First-principles data

orthorhombic sodium uranium oxide Na2UO4 (#55) was studied in r²SCAN, where its formation energy equals -2.8 eV per atom. As measured, it has a formation enthalpy of -1890 kJ/mol (298.15 K, solution calorimetry).